Computed values

compound, space group, case, functional, remark, result, experimental value
GaSe, P-6m2, "As substituting for Se (site 2 of 2), under -0.75% of biaxial strain in the (0001) plane, 1 in 16", PBE+D4, doubtful, net spin moment of the cell 0.212 μB; largest spin moment on one atom 0.053 μB, -
TaLa2LiO6, P2_1/c, -, SevenNet-l3i5 (machine-learned potential), without LO-TO splitting, highest zone-center phonon frequency 705 cm⁻¹, -
Al2GaN3, R3, "substitutional B on the Ga site (site 1 of 2), sublattice concentration 1/8", HSE06@PBE, -, computed widest gap near the Fermi level 4.598 eV; computed gap between filled and empty levels 4.598 eV, "Al2GaN3 (alloy, P63mc): band gap 4.87 eV (film, optical transmittance and reflectance)"
C, -, sheet, PBE, -, lattice constant a 2.467 Å; height between the outermost atoms 0.000 Å, -
(010)-oriented FeB-type TiSi surface, -, t_film = 7.3 Å, PBEsol, doubtful: it includes the strain energy of another functional's geometry, surface energy 2.16 J/m², -
LiAgTe, F-43m, -, PBEsol, -, volume 22.9 Å³ per atom, -
PdNb2S6, -, "neutral Nb vacancy in a sheet, 27-atom cell", r2SCAN, "doubtful: the average over energy may be far from the value at the Fermi level itself, and can even change the other way", density of states within about 0.4 eV of the Fermi level 0.178 states/eV per atom, -
(001)-oriented ordered Hf0.5Zr0.5O2 surface, P2_1/c, t_film = 5.3 Å, SevenNet-0 (machine-learned potential), -, surface energy 1.13 J/m², -
(10-10)-oriented Re2Zr surface, P6_3/mmc, t_film = 9.2 Å, PBE, -, density of states within about 0.2 eV of the Fermi level 1.003 states/eV per atom, -
In5AlN6, P31m, -, HSE06@PBE, -, computed band gap 1.08 eV, -
VTa2C3, I4/mmm, -, LDA, -, density of states within about 0.2 eV of the Fermi level 0.405 states/eV per atom, -
stannite ZnCu2GeS4, -, "neutral missing S atom, 32-atom simulation cell, with respect to the elemental phases", PET-OMat-S (machine-learned potential), -, formation energy 1.85 eV, -